Simulation summary

rock-salt yttrium antimonide was studied in BLYP, where its K0 equals 55 GPa. As measured, it has a bulk modulus of 58 GPa (synchrotron powder X-ray diffraction under pressure).
Within PBE0, TiOCl (space group Pmmn) is found to have a K0 of 20 GPa. Measurements on it find a bulk modulus of 31 GPa (orthorhombic layered oxyhalide, ambient-pressure phase, 300 K, synchrotron x-ray powder diffraction).
Within r²SCAN0, Reuss's bound, as under hydrostatic pressure, NaSi3BO8 (space group P-1) is found to have a K0 of 72 GPa. When it is measured, the bulk modulus is 68.7 GPa (triclinic feldspar, B ordered in T1o, high-pressure powder X-ray diffraction).
B1 potassium fluoride was studied in DFT (LDA), where its K0 equals 44 GPa. As measured, it has a bulk modulus of 34.2 GPa (4.2 K).
dolomite calcium magnesium carbonate was studied in HSE06+D3, Reuss's bound, as under hydrostatic pressure, where its K0 equals 96 GPa. As measured, it has a bulk modulus of 94.9 GPa (dolomite, ordered, single crystal, ultrasonic).
AlB2-type hafnium diboride (space group P6/mmm, No. 191) was studied in PBE+D3, where its K0 equals 261 GPa. When it is measured, the bulk modulus is 222 GPa.
hauerite (manganese disulfide) was studied in revPBE, where its K0 equals 49 GPa. In experiments on it, the bulk modulus is 76 GPa (hauerite, static compression).
rutile tin dioxide (space group P4₂/mnm, No. 136) (with r2SCAN cell and atomic positions) was studied in RPA, where its K0 equals 208 GPa. In the lab, it shows a bulk modulus of 203 GPa (rutile).
Within DFT-PBE, nickel (Ni) (space group Fm3̄m, No. 225) is found to have a K0 of 199 GPa. Experiment gives Ni (Fm-3m) a bulk modulus of 177.3 GPa (soft).
H-phase Ti₂CS was studied in OFR2, where its K0 equals 192 GPa. When it is measured, the bulk modulus is 191 GPa (powder, synchrotron X-ray diffraction in a diamond anvil cell to 47 GPa).
B2 iron monoaluminide was studied in rev-vdW-DF2, where its K0 equals 183 GPa. In experiments on FeAl (Pm-3m), the bulk modulus is 150 GPa (B2).
Within AM05, tetragonal CsPb2Br5 (space group I4/mcm) is found to have a K0 of 12 GPa. Measurements on it find a bulk modulus of 11.5 GPa (tetragonal layered, high-pressure diffraction).
rutile nickel fluoride (space group P4₂/mnm, No. 136) was studied in PBE+U, where its K0 equals 103 GPa. Experimentally, NiF2 (P42/mnm) has a bulk modulus of 119 GPa.
AlB2-type tantalum diboride (space group P6/mmm, No. 191) was studied in RPBE, where its K0 equals 294 GPa. Experiment gives TaB2 (P6/mmm) a bulk modulus of 336.3 GPa (AlB2-type hexagonal, powder, equation of state from high-pressure X-ray diffraction).
Within PBE+D3, Mn₃Sn (space group P6₃/mmc, No. 194) is found to have a K0 of 129 GPa. Experimentally, it has a bulk modulus of 64.5 GPa (hexagonal kagome, antiferromagnetic, single crystal, 300 K, resonant ultrasound spectroscopy).
Within BLYP, gamma'-MoC (space group P63/mmc) is found to have a K0 of 300 GPa.
filled skutterudite LaRu₄Sb₁₂ was studied in r²SCAN+D3, where its K0 equals 109 GPa. Experimentally, it has a bulk modulus of 98 GPa.
beryllium (Be) (space group P6₃/mmc, No. 194) was studied in BEEF-vdW, where its K0 equals 125 GPa. In experiments on Be (P63/mmc), the bulk modulus is 110 GPa (hcp, 298 K, annealed).
Within PBE0, Cr3Si (space group Pm-3n) is found to have a K0 of 98 GPa.
Within SCAN, barite (barium sulfate) is found to have a K0 of 61 GPa. Measurements on BaSO4 (Pnma) find a bulk modulus of 58.9 GPa (barite, isotropic polycrystalline average).
Within DFT-PBEsol, pyrochlore ytterbium titanate is found to have a K0 of 189 GPa. As measured, it has a bulk modulus of 219 GPa (high-pressure X-ray diffraction).
Within DFT-PBE, orthorhombic cesium lead bromide is found to have a K0 of 17 GPa. Measurements on CsPbBr3 (Pnma) find a bulk modulus of 17.5 GPa (orthorhombic perovskite, 300 K, high-pressure synchrotron powder XRD).
gadolinium orthoferrite (GdFeO₃) (space group Pnma, No. 62) was studied in LAK, where its K0 equals 178 GPa. Experiment gives GdFeO3 (Pnma) a bulk modulus of 182 GPa (GdFeO3-type perovskite, isothermal, from high-pressure compression).
Within BEEF-vdW, LuMnO3 (space group P63cm) is found to have a K0 of 152 GPa.